According to DFT-LDA, the point defect C_N (site 4 of 4) in monoclinic Si₂GeN₄ [#11] (site fraction 1/16) has a lattice parameter a of 7.768 Å, a unit-cell parameter b of 2.936 Å, a unit-cell edge length c of 7.803 Å, an average of the 3 shortest interatomic distances from the doping site of 1.831 Å and a relative change in mean atomic volume of 1.296 %.

At the r2SCAN meta-GGA level, the (010) orthorhombic RuLuB₄ surface [#55] (17.1 Å thick film) shows a γ_surf of 3.1 J m-2.

According to DFT (PBEsol), the neutral point defect V_Te in tetragonal In₂TeSe [#123] (32 atoms per supercell) has a density of electronic states g(E) within roughly 0.4 eV on either side of the Fermi level of 0.360 states/eV per atom.

At the DFT (PBEsol) level, AlIn2GaP4 [P-42m] shows a calculated energy gap of 1.2 eV. Experimentally, Al0.25Ga0.25In0.5P (alloy, F-43m) has a band gap of 2.25 eV (disordered alloy, at direct-indirect crossover composition).

According to DFT-LDA, the (110) tetragonal Zr₂HfN₃ surface [#139] (4.6 Å thick film) has a density of electronic states g(E) within roughly 0.2 eV on either side of the Fermi level of 0.406 states/eV per atom.

According to MS2, the neutral point defect V_Al (site 2 of 2) in rhombohedral InAl₂ScO₆ [#146] (vs. pure elements, 40 atoms/cell) (remark: doubtful: it includes the strain energy of another functional's geometry) has a defect formation enthalpy ΔH_f of 12.2 eV.

At the PBE0 level, monoclinic Ge₂BiSbTe₅ [#8] (remark: doubtful: it includes the strain energy of another functional's geometry) shows an enthalpy of mixing ΔH_mix from the Cm end members Ge₂Sb₂Te₅ and Ge₂Bi₂Te₅ of -3.202 meV/atom.

At the r2SCAN meta-GGA level, the point defect Ag_Pt (6-fold site) in hexagonal Pt₅Ba [#191] (doped with 10% silver) (remark: doubtful: the average over energy may be far from the value at the Fermi level itself, and can even change the other way) shows a density of electronic states g(E) within roughly 0.4 eV on either side of the Fermi level of 0.628 states/eV per atom.

According to rev-vdW-DF2, SnGeSSe [P21/m] has a volume per atom of 24 Å³/atom.

At the HSE06@PBE level, a 2D form of orthorhombic germanium(II) selenide (thickness of 2 layers) shows a calculated min. direct gap of 1.470 eV. When GeSe (Pnma) is measured, the smallest direct gap is 1.52 eV (nanostructure, 4 layers, diffuse reflectance).

At the r2SCAN+D3(BJ)-ATM level, substitutional vanadium on the Hf site (site 3 of 3) in monoclinic Zr₃Hf₃N₄O₆ [#8] (doped with 11.1% vanadium) shows a total spin magnetic moment of the cell of 1 μB and a maximum local spin moment of 0.837 μB.

At the vdW-DF-C09 level, hexagonal ScY₃B₈ [#191] shows a density of electronic states g(E) within roughly 0.4 eV on either side of the Fermi level of 0.340 states/eV per atom.